Q: What does r2SCAN give for ZnIn2Se4 (zinc indium selenide) (I-4) (ε_biax = +0.75% in the (001) plane)?
A: The computed E_g^dir is 1.507 eV.
Measurements on unstrained ZnIn2Se4 (thiogallate, I-4) find a smallest direct gap of 1.82 eV (300 K, optical).

Task: estimate the rVV10 result for HfPtS2Se2 (P2/m).
Answer: computed E_g^dir 0.693 eV

Task: estimate the HSE06@PBE result for PbSnO2 (R3m) (+3% biaxial strain in the (0001) plane, other dimensions held).
Answer: computed E_g^dir 1.873 eV

Q: What does PBEsol give for a sheet of MoSeTe?
A: The computed E_g^dir is 1.400 eV.

Q: What does B3LYP give for RbPbI3 (rubidium lead iodide) (Pnma)?
A: The computed E_g^dir is 3.572 eV.

Task: estimate the GLLB-SC result for Sb2STe2 (R3m).
Answer: computed E_g^dir 0.744 eV

Q: What does revPBE+D3(BJ) give for Al3PAs2 (P3m1)?
A: The computed E_g^dir is 2.345 eV.

Task: estimate the HSEsol result for rutile tin dioxide (ε_biax = +2% in the (001) plane).
Answer: computed E_g^dir 2.085 eV
Experimentally, unstrained SnO2 (tetragonal, P42/mnm) has a band gap of 3.6 eV.

Task: estimate the LAK result for CsBe2BO3F2 (R32) (at 5 GPa).
Answer: computed E_g^dir 7.198 eV
Experiment gives CsBe2BO3F2 (R32) at ambient pressure an optical gap of 8.23 eV (UV absorption edge).

Task: estimate the LDA result for GeSi2O6 (C2) (+3.6% biaxial strain parallel to (010), zero out-of-plane strain).
Answer: computed E_g^dir 4.635 eV

Q: What does HSE06@PBE give for NaLiBi2F12 (R-3m)?
A: The computed E_g^dir is 4.694 eV.

Task: estimate the PBEsol result for AlH3 (aluminum hydride) (Pnnm) (+1% uniaxial deformation along [100]).
Answer: computed E_g^dir 3.114 eV
In the lab, unstrained AlH3 (R-3c) shows an optical gap of 3.72 eV (powder, UV-vis diffuse reflectance absorption edge).

Task: estimate the r2SCAN+rVV10 result for ZrSnSSe3 (P3m1) (+2.4% biaxial strain parallel to (0001), zero out-of-plane strain).
Answer: computed E_g^dir 1.376 eV

Q: What does LDA give for ordered MoSe0.5Te1.5 (P3m1) (-1.6% uniaxial deformation along [0001])?
A: The computed E_g^dir is 0.822 eV.

Task: estimate the PW91 result for a 2D sheet of ordered BiBr1.5I1.5 (uniaxial strain of +2.4% in the sheet plane, transverse to the shortest primitive vector).
Answer: computed E_g^dir 2.732 eV

Task: estimate the r2SCAN0 result for LiScO2 (lithium scandate) (Pnma).
Answer: computed E_g^dir 7.149 eV

Task: estimate the PBE result for rock-salt magnesium sulfide (ε_biax = +3% in the (001) plane).
Answer: computed E_g^dir 3.233 eV

Task: estimate the PBE result for ordered Zr0.5Ti0.5O2 (Pmn21).
Answer: computed E_g^dir 2.161 eV
As measured, Zr0.5Ti0.5O2 (alloy, Pbcn) has a band gap of 3.65 eV (diffuse reflectance at room temperature).

Q: What does GW (G0W0@PBE) give for cubic lead titanate (Pm-3m)?
A: The computed E_g^dir is 3.066 eV.

Task: estimate the HSE06@PBE result for ordered MoS1.5Se0.5 (P3m1).
Answer: computed E_g^dir 1.815 eV

Task: estimate the MS2 result for HfZrGe2Se8 (P2).
Answer: computed E_g^dir 0.946 eV

Task: estimate the r2SCAN result for ordered Sc0.75Al0.25N (P-43m) (-0.75% uniaxial deformation along [110]).
Answer: computed E_g^dir 2.898 eV

Q: What does HSEsol give for AlBN2 (P-6m2)?
A: The computed E_g^dir is 3.580 eV.

Q: What does PBE0@PBE give for wurtzite magnesium selenide (P63mc)?
A: The computed E_g^dir is 4.266 eV.
In experiments on MgSe (zinc blende, F-43m), the band gap is 4.05 eV (300 K).